Calculated properties

[r2SCAN] ordered Al₁.₅InGa₀.₅NAs₂ (#8): ΔEf = -0.28 eV per atom
[LDA] magnesium oxide (MgO) (#72), sulfur incorporated on the oxygen sublattice (site 1 of 3), 1/24 substitution: computed largest spacing between adjacent energy levels near the Fermi level = 2.766 eV, computed energy gap between occupied and unoccupied states = 2.766 eV [measured: undoped MgO (Fm-3m): band gap 7.7 eV (direct, optical)]
[HSE06] AlGa₄InSb₆ (#8), neutral vacancy on the antimony sublattice (site 4 of 4), cell size N_atoms = 36: computed largest spacing between adjacent energy levels near the Fermi level = 0.311 eV, computed energy gap between occupied and unoccupied states = 0.000 eV
[r2SCAN] SrPd2P4 (I4/mmm), (100) surface, 13.8 Å film: average nearest-neighbor distance = 2.357 Å, slab thickness d between the centres of the outermost atoms = 13.55 Å, min. internuclear distance = 2.175 Å
[PET-OMat-S (machine-learned potential)] Tl2TeCl4IBr (I4): highest Γ-point phonon frequency of the simulation cell = 254.4 cm⁻¹, mixing energy relative to Tl₂TeCl₄I₂ and Tl₂TeCl₄Br₂ in the I4/m structure = 1.897 meV/atom
[HSE06] Zr₈N₃O₂ (#12), (100)-oriented surface, 15.6 Å thick film: computed band gap = 0.00 eV
[HSE06] Pt2Co2SiGe (P4mm), Ni substituting for Co, 25% Ni (remark: doubtful: the cell isn't fully relaxed): N(E) within ~0.4 eV of EF = 0.181 states/eV per atom, spin polarization near the Fermi level = -34.88 %, total spin moment per cell = 3.12 μ_B, largest atomic spin magnetic moment = 1.691 μ_B
[r2SCAN] BeGeN₂ (#33), (010)-oriented surface, 5.9 Å thick film: computed band gap = 2.86 eV [measured: bulk BeGeN2 (Pmc21): band gap 4.9 eV (powder, diffuse reflectance)]
[r2SCAN] ordered In₀.₂₅Ga₀.₅Al₀.₂₅P (#82), selenium incorporated on the phosphorus sublattice, 1/16 substitution: unit-cell parameter a = 5.606 Å, unit-cell edge length c = 11.10 Å, mean dopant–neighbour distance over the 4 closest atoms = 2.582 Å, ΔV_atom/V_atom = 1.013 %
[r2SCAN] Cu₈Ag (#148), (101̄1)-oriented surface, 3.8 Å thick film: N(E) within ~0.2 eV of EF = 0.306 states/eV per atom
[PBEsol] Sr₂Ba₂Ge₂AsSe₇ (#1), long dopant–dopant distance (remark: doubtful: the reference from which the result counts may be unsound): E_int of the pair (< 0 for attraction) = -0.618 eV
[HISS] La4Ti3O12 (R-3), Sn substituting for La (6-fold site), 1 in 8: computed largest spacing between adjacent energy levels near the Fermi level = 2.601 eV, computed energy gap between occupied and unoccupied states = 1.619 eV, total spin moment per cell = 1 μ_B, largest atomic spin magnetic moment = 0.265 μ_B [measured: La4Ti3O12 (R-3): optical gap 3.9 eV (at an unstated temperature, from a diffuse-reflectance Tauc plot, on a powder)]
[HSE06] Au₅Pd₅Mg₂ (#12): N(E) within ~0.4 eV of EF = 0.251 states/eV per atom
[HSE06] ZnWO4, (001) film, about 8 Å thick ({101} on the underlying tetragonal axes): IP = 8.20 eV
[r2SCAN] AlRh₂Ta, (110)-oriented film, t ≈ 10 Å, outermost Al atoms replaced with Sn: work function Φ = 4.48 eV
[HSE06] Pt3NiO8, neutral Pt vacancy in a sheet, 36-atom cell (remark: doubtful): total spin moment per cell = 4 μ_B
[PBEsol] ordered CuInS₁.₅Te₀.₅ (#5), lead incorporated on the copper sublattice, 1/8 substitution: ΔE_sub = 1.06 eV
[r2SCAN] CuAgY (#107), (110)-oriented surface, 10.0 Å thick film: N(E) within ~0.2 eV of EF = 0.501 states/eV per atom
[PBEsol] Al₂IrRu₃Ti₂ (#123), neutral titanium antisite on the ruthenium site (next to 8 Ti), 32-atom supercell, referenced to the pure elements: formation enthalpy = 1.78 eV
[HSE06+D3(BJ)] ordered SnSe₁.₅Te₀.₅ (#6), germanium incorporated on the tin sublattice (next to 5 Se and 1 Te), 1/8 substitution: computed largest spacing between adjacent energy levels near the Fermi level = 0.294 eV, computed energy gap between occupied and unoccupied states = 0.294 eV
[PBEsol] Mo₂VNbF₁₂ (#139) (remark: not the ground state; doubtful: the cell and its end members may not have kept one structure): mixing energy relative to VMoF₆ and NbMoF₆ in the P4/mmm structure = -1.864 meV/atom
[r2SCAN] SrFe2PAs (I4mm): N(E) within ~0.4 eV of EF = 0.618 states/eV per atom
[r2SCAN] K2MnH6 (Fm-3m), Bi substituting for Mn, 1 in 4: largest atomic spin magnetic moment = 2.564 μ_B
[HISS+SOC] HfIn₂Cl₂Br₄ (#12), (001)-oriented surface, 6.0 Å thick film: computed band gap = 4.08 eV
[vdW-DF3-opt1] Sn₂Au₃Sr (#12), (110)-oriented surface, 9.2 Å thick film: N(E) within ~0.2 eV of EF = 0.349 states/eV per atom
[PET-OMat-S+D3(BJ) (machine-learned potential)] HgCuSeBr (#51), antimony incorporated on the mercury sublattice (site 2 of 2), 1/8 substitution: ΔE_sub = 0.92 eV
[r2SCAN+D3(BJ)-ATM] GaSrSi (#109): N(E) within ~0.4 eV of EF = 0.396 states/eV per atom
[HSE06] ordered InAs₀.₂Sb₀.₈ (#8): computed energy gap between occupied and unoccupied states = 0.162 eV
[LDA] YNi2Zn4 (I4/mmm): computed band gap = 0.00 eV
[PBEsol] Ni₃Ru₅ (#156), (112̄0)-oriented surface, 4.0 Å thick film: total magnetic moment per atom = 0.16 Bohr magnetons per atom
[r2SCAN] iron(II,III) oxide (Fe₃O₄) (#141), silicon incorporated on the iron sublattice (4-fold site), 1/12 substitution: unit-cell parameter a = 5.922 Å, unit-cell edge length c = 8.415 Å, mean dopant–neighbour distance over the 4 closest atoms = 1.660 Å, ΔV_atom/V_atom = -2.124 %
[HSEsol] PdAg₂F₄, (010)-oriented film, thickness t ≈ 9 Å (ordered-cell indices): computed direct gap Eg,dir = 3.221 eV